According to DFT (PBEsol), monoclinic MnS2Zn (space group No. 8) (-0.5% biaxial strain parallel to (001)) has a net spin moment of 0.00 μB/atom.

At the WC level, rhombohedral NiPd (space group No. 166) (-1% biaxial strain parallel to (0001)) shows a net spin moment of 0.52 μB/atom.

According to PBE+U, orthorhombic Cr2O5Si (space group No. 36) has a net spin moment of 0.75 μB/atom.

According to DFT (PBE), hexagonal Co2MoRu4W (space group No. 187) (-1% biaxial strain parallel to (0001)) has a net spin moment of 0.37 μB/atom.

At the DFT (PBEsol) level, cubic FeO6Sn2Ta (space group No. 225) (remark: not the ground state) shows a net spin moment of 0.49 μB/atom.

At the DFT (PBE) level, orthorhombic B6Cr2Ni3 (space group No. 38) shows a net spin moment of 0.00 μB/atom.

According to r2SCAN+rVV10, Na2Cu2TeO6 (space group C2/m) has a net spin moment of 0.00 μB/atom.

At the PBE+U level, EuNi9In2 (space group P4/mbm) shows a net spin moment of 0.34 μB/atom.

At the SCAN level, rhombohedral CdMnSeTe (space group No. 160) (+1% [0001] uniaxial strain) (remark: not the ground state) shows a net spin moment of 1.25 μB/atom.

At the r2SCAN meta-GGA level, trigonal CdCu2GeO4 (space group No. 164) (at the lattice parameters of Cu2PbGeO4) shows a net spin moment of 0.09 μB/atom.

At the DFT (PBEsol) level, CrCoTe2 (space group P-3m1) shows a net spin moment of 1.18 μB/atom.

According to PBE+U, monoclinic F2Fe2Na2O3 (space group No. 12) has a net spin moment of 0.00 μB/atom.

At the SCAN level, trigonal S3SeVW (space group No. 156) shows a net spin moment of 0.15 μB/atom.

According to DFT (PBE), tetragonal B2Fe2Y (space group No. 139) (-4.5% biaxial strain parallel to (100)) has a net spin moment of 0.26 μB/atom.

At the DFT (PBE) level, monoclinic Fe2Ni3Pt3 (space group No. 12) (+2% biaxial strain parallel to (001)) shows a net spin moment of 1.07 μB/atom.

At the PBE+U level, orthorhombic AgF12Ni5 (space group No. 65) shows a net spin moment of 0.06 μB/atom.

At the WC level, MoFe2Al (space group Fm-3m) (remark: not the ground state) shows a net spin moment of 0.20 μB/atom.

At the DFT (PBEsol) level, rhombohedral CoNiW4 (space group No. 166) (at 3 GPa) shows a net spin moment of 0.15 μB/atom.

At the DFT-LDA level, B2 MnRh shows a net spin moment of 2.02 μB/atom.

At the DFT-LDA level, rhombohedral Al2BiO6V (space group No. 146) shows a net spin moment of 0.20 μB/atom.

According to PBE+U, tetragonal AgO4SbV (space group No. 95) has a net spin moment of 0.00 μB/atom.

According to revTPSS, orthorhombic CoFeMnNi (space group No. 47) (+1% [100] uniaxial strain) has a net spin moment of 1.18 μB/atom. In experiments on unstrained CoFeMnNi (fcc, Fm-3m), the saturation moment per atom is 0.19 μB (as-cast, not at 0 K).

According to DFT (PBE), cubic Si3SnV4W4 (space group No. 215) (at the lattice parameters of V4Co4SnSi3) has a net spin moment of 0.28 μB/atom.

According to DFT (PBEsol), tetragonal Ba2O6RuSn (space group No. 123) (remark: not the ground state; doubtful: the run may have ended in a false, metastable or unconverged electronic or spin state) has a net spin moment of 0.00 μB/atom.

At the PBE+U level, Na2La2Mn3O10 (space group I4/mmm) shows a net spin moment of 0.53 μB/atom.

According to DFT (PBE), cubic Ni3Zn (space group No. 221) has a net spin moment of 0.31 μB/atom.

At the DFT-LDA level, O2V(B) shows a net spin moment of 0.33 μB/atom.

According to DFT (PBEsol), orthorhombic CoFeNiPt (space group No. 47) (-2.4% biaxial strain parallel to (010)) has a net spin moment of 1.37 μB/atom. As measured, unstrained Fe0.25Co0.25Ni0.25Pt0.25 (alloy, Fm-3m) has a saturation moment per atom of 1.464 μB (magnetization isotherm at 50 K).

According to PBE+U, ilmenite FeO3Ti (+2% [0001] uniaxial strain) has a net spin moment of 0.80 μB/atom.

According to PBE+U, monoclinic BrClCoH4O2 (space group No. 8) has a net spin moment of 0.33 μB/atom.

At the PBE+U level, tetragonal BaMnO5Sr2 (space group No. 140) shows a net spin moment of 0.00 μB/atom.

At the DFT (PBEsol) level, VGe3 (space group Pm-3n) (-0.75% uniaxial strain along [111]) shows a net spin moment of 0.38 μB/atom.